First-principles data

compound; space group; system; method; remark; mean atomic volume [A^3/atom]; experimental value
BaAuSiGe2; I4mm; -; r2SCAN meta-GGA; -; 22; -
Ca2PtGaO6; R-3; at 8 GPa; r2SCAN meta-GGA; -; 11; -
MgZr3Pt2CuAl2; Amm2; -; r2SCAN meta-GGA; -; 18; -
Zn5Se4Te; I-4m2; +1% isotropic strain within the (100) plane; HSE06 hybrid DFT; -; 25; -
CdZn3STe3; R3m; -; HSE06 hybrid DFT; -; 28; -
Sc2SiTe; R-3m; +1% biaxial strain in the (10-10) plane; HSE06 hybrid DFT; -; 23; -
NiPd3Si8; Pm-3m; -; DFT (PBEsol); -; 15; -
CaIn2TiO6; R3; -; MACE-MPA-0+D3(BJ) (machine-learned potential); -; 13; -
SrRhGe3; I4mm; at 5 GPa; N12; -; 19; -
Mn4Ru2AlGa5; I4mm; -; PET-OMat-S (machine-learned potential); "not the ground state; doubtful: it relaxed to a cell whose proportions differ from the given one's by over 8%"; 14; -
Ir3PtSn8; Pm-3m; -; MS1; -; 21; -
potassium tellurate; I4/mmm; -; PET-OMat-S (machine-learned potential); -; 16; K2TeO4 (Pnma): volume 18.52 Å³/atom (diffraction)
Mn2RhIn; F-43m; -; r2SCAN+rVV10; not the ground state; 16; -
TiSnS4; P-3m1; +2.25% biaxial strain in the (0001) plane; rev-vdW-DF2; -; 22; -
InGa2AlSb4; Amm2; -2% isotropic strain within the (100) plane; r2SCAN meta-GGA; -; 30; -
ZrTi2InB; P4/mmm; -; DFT (PBEsol); -; 17; -
Sn7Ge6PbSi2; Pm; -; r2SCAN meta-GGA; -; 29; -
RhCu2In; P4/mmm; under uniaxial strain of +2.4% in the [001] direction; HSE06 hybrid DFT; -; 15; -
W2SiGe; P2/m; -; PET-OMAD-S (machine-learned potential); -; 15; -
ScNiAl2; Cmcm; -; N12; -; 16; -
SnGe2SiO8; Cmmm; -; r2SCAN meta-GGA; -; 10; -
CdIn2SiAs2P2; Fmm2; -; DFT-LDA; -; 24; -
CdBe4S2Se3; Imm2; -; mBEEF; -; 18; -
PbCdSnS3; P3m1; -1.5% biaxial strain in the (0001) plane; DFT (PBEsol); -; 23; -
ZrZnIn; P6_3/mmc; -; DFT (PBEsol); -; 19; -
beryllium oxide; P4_2/mnm; -1% isotropic strain within the (110) plane; Tersoff (force field); -; 8; unstrained BeO (P42/mnm): volume 6.97 Å³/atom (diffraction)
Ti3Fe2In; P4/mmm; -; DFT (PBEsol); -; 15; -
germanium disulfide; P4_2/nmc; -; DFT-LDA; -; 21; GeS2 (I-42d): volume 22.88 Å³/atom (diffraction)
SrIrGe2; R-3m; +2.25% isotropic strain within the (0001) plane; DFT-LDA; -; 21; -
TaNb3As2P2; Cm; -1.2% isotropic strain within the (001) plane; DFT (PBEsol); -; 16; -
half-Heusler NbIrGe; F-43m; under uniaxial strain of -1.5% in the [111] direction; TM; -; 18; unstrained NbIrGe (Pnma): volume 15.52 Å³/atom (diffraction)
TiSnSe4; C2/m; -; rVV10; -; 25; -